Simulation summary

Within hybrid DFT (HSE06), GaTaO4 (Cmmm) is found to have a mean atomic volume of 11 Å³/atom.
Within PET-OMAD-S (machine-learned potential), ScZrP2 (I41/amd) is found to have a formation energy from the elements of -1.5 eV per atom.
Within vdW-DF2, TaP (I41md) (-1.6% biaxial strain in the (001) plane) is found to have a calculated band gap of 0.0 eV. In the lab, unstrained TaP (I41md) shows a band gap of 0 eV (metallic, no gap).
Within rSCAN, Hf3Si (Pm-3m) (on the lattice of Ti3Si) is found to have an electronic density of states near the Fermi level (within about 0.2 eV) of 0.743 states/eV per atom and an average vF of 4.674 10⁵ m/s.